Q: What does r2SCAN give for WTeO6 (P6/mmm, no. 191)?
A: The electron effective mass m* is 0.26 m₀.

Q: What does r2SCAN give for FeAg3F7 (Cmmm)?
A: The density of states N(E) averaged over approximately EF ± 0.4 eV is 0.360 states/eV per atom, the electron spin polarization in an energy window around EF is 55.40 % and the largest single-site spin moment (m_max) is 4.246 μ_B.

Q: What does r2SCAN give for Ir4Pt6Ni2CuAu3 (P1) (at 1.5 GPa)?
A: The longest Pt bond length in the first coordination shell is 2.957 Å and the relative volume variation is -0.599 %.

Task: estimate the rev-vdW-DF2 result for Bi2S2Se (R3m, no. 160).
Answer: softest optical mode frequency at q = 0 (negative if unstable) 40.41 cm⁻¹

Task: estimate the BEEF-vdW result for MgAg2HfSe4 (I-4, no. 82).
Answer: elastic stiffness constant C13 36.23 GPa, elastic stiffness constant C33 49.93 GPa, elastic stiffness constant C44 13.01 GPa, Poisson's ratio (Voigt–Reuss–Hill average) 0.384, longitudinal sound velocity vl (polycrystalline) 3.188 km/s and polycrystalline transverse sound velocity 1.385 km/s

Task: estimate the N12 result for MgNi8 (I4/mmm) (spins alternating (001) planes) (remark: doubtful: it includes the strain energy of another functional's geometry).
Answer: E − E(FM start) 14.60 meV per Ni atom

Q: What does HSE06 give for Nb8Sn3AuC4 (Imm2, no. 44)?
A: The calculated energy gap is 0.00 eV.

Task: estimate the r2SCAN result for Mn2Co3Si (P63/mmc) (on the lattice of Ti2Co3Si).
Answer: magnetization M 2.03 μB per atom

Task: estimate the r2SCAN result for NpNi2Ge2 (P4/mmm, no. 123) (+1% strain applied along the [001] axis).
Answer: density of states N(E) averaged over approximately EF ± 0.4 eV 1.101 states/eV per atom, electron spin polarization in an energy window around EF -3.24 %, largest single-site spin moment (m_max) 3.603 μ_B, ΔE vs. the undeformed cell 0.639 meV/atom and uniaxial stress (tension positive) 0.959 GPa

Task: estimate the HSE06 result for Co2B (I4/mcm, no. 140).
Answer: magnetization M 0.98 μB per atom
In the lab, it shows a net moment of 0.54 μB/atom (at a low temperature, by magnetometry, on a single crystal).

Task: estimate the HSE06 result for K2NaGeOF5 (I4mm, no. 107) ((110) biaxial strain, ε∥ = +2.25%, ε⊥ = 0).
Answer: electron effective mass m* 0.54 m₀

Q: What does LDA give for In3Te2 (R-3m)?
A: The density of states N(E) averaged over approximately EF ± 0.2 eV is 0.356 states/eV per atom.